Benchmark for LaAu (Cmcm)

Melting point
- lab: 1598 K
- calculated, r2SCAN: 1295 K